Th2S3 [Pnma] by LDA => cell volume per atom 22.0 Å³/atom; vs expt.: volume = 23.61 Å³/atom (diffraction)
Zr$_2$SnC MAX phase by MS2 => a 3.364 Å, unit-cell edge length c 14.660 Å; vs expt.: a = 3.358, c = 14.57 Å (211 MAX phase)
barite-type BaCrO$_4$, on the r2SCAN structure by DD-r2SCANH with spin-orbit coupling => calculated E$_g$ 5.75 eV; vs expt.: band gap = 2.63 eV (powder, UV-visible diffuse reflectance)
monoclinic NaSmP$_2$S$_6$ [P2$_1$/c] by revPBE+D3 => E$_{form}$ -1.02 eV per atom
orthorhombic Cs$_2$Ba$_3$(P$_2$O$_7$)$_2$ [P2$_1$2$_1$2$_1$] by optB88-vdW => E$_{form}$ -2.81 eV per atom
hexagonal Re$_2$C [P6$_3$/mmc] by r2SCAN+rVV10 => cell volume per atom 11.4 Å³/atom
alpha-TeO2 [P41212] by r²SCAN => E$_{form}$ -1.06 eV per atom; vs expt.: formation enthalpy = -322.6 kJ/mol (298 K)
MgBr2 [P-3m1], on the r2SCAN+rVV10 structure by diffusion Monte Carlo => cohesive energy per atom 3.20 eV per atom; vs expt.: cohesive energy = 222.9 kcal/mol
tetragonal BaLa$_2$ZnO$_5$ [I4/mcm] by PBE+D3 => cell volume per atom 15.3 Å³/atom; vs expt.: volume = 15.38 Å³/atom (diffraction)
tetragonal SrFe$_2$As$_2$ [I4/mmm] by optB88-vdW => cell volume per atom 18.8 Å³/atom; vs expt.: volume = 19.04 Å³/atom (diffraction)
β-FeSO$_4$ by HSEsol => a 8.660 Å, b-axis lattice constant 6.728 Å, unit-cell edge length c 4.780 Å; vs expt.: a = 8.704, b = 6.801, c = 4.787 Å (293 K, diffraction, on the paper's own axes)
AlB2-type CrB$_2$ by revPBE+D3 (remark: in its own antiferromagnetic order) => net spin moment 0.00 μB/atom
orthorhombic AgVO$_2$(IO$_3$)$_2$ [Pccn] by RPBE (remark: it relaxed far from the starting structure) => cell volume per atom 19.3 Å³/atom
Magnéli phase V$_5$O$_9$ by HSEsol => a 5.452 Å, b-axis lattice constant 6.872 Å, unit-cell edge length c 8.336 Å, interaxial angle alpha 70.77 degrees, angle β between lattice vectors a and c 74.75 degrees, angle between the a and b axes 72.05 degrees; vs expt.: a = 5.467, b = 7.007 Å (X-ray diffraction, on the paper's own axes)
spessartine (Mn$_3$Al$_2$Si$_3$O$_{12}$) by HSE06 (remark: in its own antiferromagnetic order) => net spin moment 0.00 μB/atom
full-Heusler Pd$_2$HfIn by GGA-PBE => E$_{form}$ -0.68 eV per atom
Dy-211 (BaDy$_2$CuO$_5$) by GGA-PBEsol (remark: 4f levels left out) => calculated E$_g$ 0.76 eV
CoGa2O4 [Imma] by B3LYP => static dielectric constant ε$_0$ 11.0; vs expt.: CoGa2O4 (spinel, Fd-3m): static permittivity = 9.2 (single crystal, 0.2-9.2 GHz)
rhombohedral KIO$_3$ by HSE06+D3 => static dielectric constant ε$_0$ 9.0; vs expt.: KIO3 (P1): static permittivity = 16.9 (at 2 MHz)
pyrite-type PtSb$_2$ by r2SCAN+D3 => bulk modulus K 124 GPa
orthorhombic Ba$_2$BiInSe$_5$ [Cmc2$_1$] by HSE06+D3 => E$_{form}$ -1.44 eV per atom
orthorhombic CsHoZnTe$_3$ [Cmcm] by AM05 => a 4.353 Å, b-axis lattice constant 17.200 Å, unit-cell edge length c 11.508 Å; vs expt.: a = 4.376, b = 16.721, c = 11.582 Å (153 K, X-ray diffraction, on the paper's own axes)
zinc-blende GaAs by RPBE => E$_{form}$ -0.33 eV per atom; vs expt.: formation enthalpy = -17.7 kcal/mol (298 K)
trigonal TlAgSe$_2$ [P$\bar{3}$1m] by GGA-PBE => E$_{form}$ 0.07 eV per atom